Calculated properties

Ba5Zn6 in P-6m2, hexagonal by SCAN+rVV10 -> calculated band gap Eg 0.00 eV
Rh7Cd in Fm-3m, cubic, on the lattice of Rh7In by WC -> calculated band gap Eg 0.00 eV
thiocarbamide in P21212, orthorhombic by TASK -> calculated band gap Eg 4.10 eV
Zr3O in P6322, hexagonal, -1% biaxial strain in the (0001) plane by DFT (r2SCAN) -> calculated band gap Eg 0.00 eV
PtCuPTe2 in Cmc21, +2% biaxial strain in the (100) plane by hybrid DFT (HSE06) -> calculated band gap Eg 0.00 eV
zinc monosulfide in P3m1, trigonal by HISS -> calculated band gap Eg 3.93 eV; vs experiment: ZnS (phase not stated): band gap 3.6 eV (300 K)
Pb2CdS3 in I4/mmm, tetragonal, +1.5% biaxial strain in the (110) plane by hybrid DFT (HSE06) -> calculated band gap Eg 0.94 eV
TiTa2W5 in Pm, monoclinic by hybrid DFT (HSE06) -> calculated band gap Eg 0.00 eV
Pb3Sn2O7 in R-3c, rhombohedral by DFT (r2SCAN) -> calculated band gap Eg 2.68 eV
Ta3VCo2 in Fmm2, orthorhombic by vdW-DF3-opt1 -> calculated band gap Eg 0.00 eV
BaSiO3 in R-3m, -1.5% biaxial strain in the (0001) plane by DFT (r2SCAN) -> calculated band gap Eg 4.70 eV
Mg2Hg3Te5 in I-4m2 by B3LYP -> calculated band gap Eg 1.32 eV
Sr2Ca2Sb2S in I4/mmm, tetragonal, on the lattice of Sr2Ca2Sb2Se by hybrid DFT (HSE06) -> calculated band gap Eg 1.35 eV
Ca3ZnO4 in Amm2, orthorhombic by evGW0@r2SCAN -> calculated band gap Eg 4.27 eV
Ca5P8 in C2/m, monoclinic, +2% biaxial strain in the (001) plane by hybrid DFT (HSE06) -> calculated band gap Eg 1.98 eV
hexagonal lanthanum sesquioxide, +1% uniaxial strain along [11-20] by PBE0@PBE -> calculated band gap Eg 6.42 eV; vs experiment: unstrained La2O3 (P-3m1): band gap 6.0 eV (indirect, approximate)
In2AlBN4 in Amm2, orthorhombic by hybrid DFT (HSE06) -> calculated band gap Eg 1.67 eV
NbVS2Se2 in P-3m1, no spin by hybrid DFT (HSE06) -> calculated band gap Eg 0.00 eV
La7YO12 in Pm, at 6 GPa by DFT (r2SCAN) -> calculated band gap Eg 2.68 eV
PuGa2 in P6/mmm, hexagonal, +0.75% biaxial strain in the (11-20) plane by PBEsol+SOC -> calculated band gap Eg 0.00 eV
CsLaCdSe3 in Cmcm, orthorhombic by DFT (PBEsol) -> calculated band gap Eg 2.04 eV
Ag2PdHg2Cl8 in C2/m, monoclinic by DD-r2SCANH -> calculated band gap Eg 3.19 eV
TiPt2S6 in R-3, rhombohedral, at 3 GPa by B3PW91 -> calculated band gap Eg 1.60 eV
MgPdAu6 in I4/mmm, tetragonal, -2.4% biaxial strain in the (001) plane by DFT (LDA) -> calculated band gap Eg 0.00 eV
MnFeZn4 in Immm, orthorhombic, +1.12% shear strain between [100] and [001] by hybrid DFT (HSE06) -> calculated band gap Eg 0.00 eV
KAsSe3 in Immm, orthorhombic by DFT (PBEsol) -> calculated band gap Eg 0.00 eV
magnesium orthogermanate in Imma, orthorhombic by hybrid DFT (HSE06) -> calculated band gap Eg 4.97 eV; vs experiment: Mg2GeO4 (spinel, Fd-3m): optical gap 5.1 eV (film, spectroscopic ellipsometry)
LaNiO2 in R-3m by PBEsol+SOC -> calculated band gap Eg 0.00 eV
Rh2CoPtAl4 in R-3m, rhombohedral by DFT (r2SCAN) -> calculated band gap Eg 0.00 eV
α-alane (aluminum trihydride) by DFT (LDA) -> calculated band gap Eg 2.35 eV; vs experiment: optical gap 3.72 eV (powder, UV-vis diffuse reflectance absorption edge)
ruthenia in P42/mnm, tetragonal, +1% biaxial strain in the (110) plane by hybrid DFT (HSE06) -> calculated band gap Eg 0.00 eV; vs experiment: unstrained RuO2 (rutile, P42/mnm): band gap 0 eV (metallic, no gap)
Ba2GeO2S2 in P21/m, monoclinic by evGW0@r2SCAN -> calculated band gap Eg 4.83 eV